Simulation summary

Cu2FeO3 [Pc] by DFT (r2SCAN) => largest on-site spin moment 4.010 μ_B
m-HfO2, -1.5% biaxial strain in the (001) plane by HSE06@PBE => theoretical electronic band gap 5.9 eV; vs expt.: unstrained HfO2 (monoclinic, P21/c): band gap 6.0 eV (approximate)
Sn2SSe3 [P3m1] by optB88-vdW => electronic density of states near the Fermi level (within about 0.2 eV) 0.503 states/eV per atom
Y2PCl3 [P4/mmm], +1.5% biaxial strain in the (100) plane, other dimensions held by DFT (PBEsol) => strain-induced change in total energy 5.642 meV per atom, average in-plane stress (tensile positive) 2.339 GPa
Fe4Co3Pt [P4/mmm], on the lattice of Fe4Co3Ni by AM05 => net magnetization 2.0 μ_B/atom
KNbSe3 [R3m] by SevenNet-0 (machine-learned potential) => cell volume per atom 28 A^3/atom
Cu3In [P-3m1], on the lattice of Ag3In by DFT (PBEsol) (remark: doubtful) => avg. Fermi velocity v_F 8.575 10⁵ m/s
MoTe2, ultrathin sheet, +1.5% uniaxial strain in its plane, at right angles to a shortest lattice vector by DFT (PBEsol) => vacuum work function 4.5 eV
Pb2TeS [Imma] by DFT (PBE) (remark: doubtful) => electronic density of states near the Fermi level (within about 0.2 eV) 0.137 states/eV per atom
Cu2Sb [P4/nmm], +0.75% biaxial strain in the (001) plane by DFT (LDA) => cell volume per atom 15 A^3/atom; vs expt.: unstrained Cu2Sb (P4/nmm): volume 16.28 Å³/atom (diffraction)
NbSi3C2Ge2 [Amm2], at 10 GPa by DFT (PBEsol) => cell parameter a 3.590 Å, unit-cell parameter b 5.959 Å, unit-cell parameter c 10.88 Å, density 4.946 g/cm3, average distance from each atom to its closest neighbor 1.993 Å, minimum first-shell distance around Ge 2.336 Å
BaPbNb2O6 [Fm-3m] by DFT (r2SCAN) => Poisson's ratio (Voigt–Reuss–Hill average) 0.341, longitudinal sound velocity v_l (polycrystalline) 6.046 km s⁻¹, S-wave velocity of the polycrystalline material 2.973 km s⁻¹, Debye temperature Θ_D from the average sound velocity 416.7 K